First-principles data

1. SnGe₄Si (space group P3m1), under biaxial strain of -0.75% in the (112̄0) plane: MACE-MPA-0 (machine-learned potential) (remark: without LO-TO splitting) highest optical phonon frequency at Γ 330 cm-1
2. CdS (space group P63mc), on the lattice of CdSe: WC (remark: without LO-TO splitting) highest optical phonon frequency at Γ 259 cm-1; vs experimental value: CdS (F-43m): highest zone-centre phonon 246 cm⁻¹ (film, 4.1 nm, 100 K, in situ resonant Raman)